Computed values

With MACE-MPA-0+D3(BJ) (machine-learned potential), we obtain for Bi$_{2}$SO$_{6}$ (No. 68) a heat of formation of -1.64 eV atom⁻¹.
Calculations on BaBi2Te4 (R-3m) with rVV10 (remark: without LO-TO splitting) yield an ω$_{max}$(Γ) of 132 cm⁻¹.
Calculations on Pd$_{2}$BaP$_{2}$ (No. 139) with PBEsol yield a heat of formation of -0.81 eV atom⁻¹.
With PBEsol, we obtain for CrCe$_{3}$N (No. 221) a Poisson's ratio (Voigt–Reuss–Hill average) of 0.373, a longitudinal acoustic velocity (polycrystalline average) of 3.689 km s⁻¹, an isotropic aggregate V$_{S}$ of 1.661 km s⁻¹ and a Debye temperature from elastic constants of 200.1 K.
Experimentally, CdCN2 (R-3m) has a volume of 13.10 Å³/atom (diffraction). With PBEsol, we obtain for CdCN$_{2}$ (No. 119) a volume per atom of 16.5 Å³ per atom.
With M11, we obtain for CuYS$_{2}$ (No. 156) a theoretical electronic band gap of 7.25 eV.
Calculations on ZnVTi$_{2}$ (No. 123) with MACE-MPA-0 (machine-learned potential) yield a softest optical mode frequency at q = 0 (negative if unstable) of 119.3 cm⁻¹.
With PBEsol+DMFT, we obtain for MnTiSb (No. 129) a long-time d-shell moment in the paramagnet (maximum over sites) of 0.317 μB, a largest instantaneous d-shell moment m$_{inst}$ of 1.964 μB and a mass enhancement m*/m of 1.374.
Calculations on AlGa$_{2}$P$_{3}$ (No. 119) with PBEsol+D3 yield a theoretical smallest valence-to-conduction band gap at the same k-point of 1.694 eV.
With PBEsol, we obtain for CdMg4O5 (I-4m2) (+6.75% shear strain between [001] and [100]) (remark: without LO-TO splitting) an ω$_{max}$(Γ) of 632 cm⁻¹.
Calculations on Ti2InC (P63/mmc) (-2.25% uniaxial strain along [0001]) with HSE06 yield an electronic DOS in a window of about ±0.2 eV centered on the Fermi energy of 0.221 states/eV per atom, an E$_{strained}$ − E$_{unstrained}$ of 6.491 meV per atom and an axial stress under uniaxial loading (tensile positive) of -6.202 GPa.
With v2-sregTM, we obtain for W$_{2}$OF$_{8}$ (No. 12) (+1.2% (001) biaxial strain) (remark: doubtful: the gap is so narrow that the bands may be crossed or inverted) a theoretical smallest valence-to-conduction band gap at the same k-point of 0.190 eV.